Task: estimate the DFT-r2SCAN result for Nb<sub>3</sub>N<sub>4</sub> (space group I-43d).
Answer: calculated band gap 0.0 eV

Task: estimate the DFT-r2SCAN result for 2H-copper scandium oxide (space group P6<sub>3</sub>/mmc).
Answer: calculated band gap 2.6 eV
In the lab, CuScO2 (phase not stated) shows a band gap of 3.5 eV.

Task: estimate the DFT-HSE06 result for Bi<sub>2</sub>Zr<sub>5</sub>S<sub>13</sub> (space group R-3m).
Answer: calculated band gap 1.0 eV

Task: estimate the DFT-r2SCAN result for Ti5SiTe2 (space group I4/mcm).
Answer: calculated band gap 0.0 eV

Task: estimate the DFT-HSE06 result for Na<sub>2</sub>PdH<sub>4</sub> (space group I4/mmm).
Answer: calculated band gap 3.5 eV

Q: What does DFT-HSE06 give for SrCu<sub>2</sub>S<sub>2</sub> (space group P-3m1)?
A: The calculated band gap is 2.2 eV.

Task: estimate the DFT-r2SCAN result for Ni2ZnGeSi (space group P3m1).
Answer: calculated band gap 0.0 eV

Q: What does DFT-r2SCAN give for KZnP<sub>3</sub>O<sub>9</sub> (space group R3)?
A: The calculated band gap is 5.3 eV.

Q: What does DFT-HSE06 give for Zn<sub>3</sub>In<sub>2</sub>S<sub>6</sub> (space group P3m1)?
A: The calculated band gap is 0.8 eV.
Measurements on it find a band gap of 2.74 eV (powder, diffuse reflectance).

Task: estimate the DFT-HSE06 result for Cs<sub>2</sub>CdBr<sub>4</sub> (cesium tetrabromocadmate) (space group I4/mmm).
Answer: calculated band gap 3.5 eV

Task: estimate the PBE0 result for SrCaHf<sub>2</sub>O<sub>6</sub> (space group Imm2).
Answer: calculated band gap 6.5 eV

Task: estimate the DFT-HSE06 result for Ba<sub>2</sub>AuI<sub>4</sub>Br (space group C2/m).
Answer: calculated band gap 4.3 eV

Q: What does DFT-HSE06 give for Lu<sub>2</sub>O<sub>2</sub>Se (lutetium oxyselenide) (space group I4/mmm)?
A: The calculated band gap is 2.6 eV.

Q: What does r2SCAN+rVV10 give for CaCl<sub>2</sub> (calcium chloride) (space group P-3m1)?
A: The calculated band gap is 5.7 eV.
Experimentally, CaCl2 (Pnnm) has a band gap of 10.5 eV (single crystal, XPS and quantum yield).

Q: What does GW (G₀W₀@r2SCAN) give for CaH(NH<sub>2</sub>) (space group P2<sub>1</sub>2<sub>1</sub>2<sub>1</sub>)?
A: The calculated band gap is 5.8 eV.

Q: What does DFT-r2SCAN give for NaUAsO<sub>6</sub> (space group P312)?
A: The calculated band gap is 2.1 eV.